First-principles data

At the DFT-r2SCAN level, MoSi2-type Cr₂Al (at 2 GPa) shows a V/N of 12 A^3/atom. According to DFT-PBEsol, Sr₂Mn₂OSe₂F₂ (space group I4/mmm) (magnetic ordering: ferromagnetic) has a V/N of 17 A^3/atom. Experiment gives USb (Fm-3m) a bulk modulus of 62 GPa (6-coordinated). At the DFT-r2SCAN level, rock-salt USb (remark: doubtful) shows a bulk modulus of 57 GPa. As measured, C16H22O8 (P-1) has a = 7.752, b = 9.354, c = 6.814 Å (293 K, X-ray diffraction, on the paper's own axes). At the r2SCAN+D3(BJ) level, C₁₆H₂₂O₈ (space group P-1) (remark: doubtful: two programs disagree under rVV10) shows an a-axis lattice constant of 6.531 Å.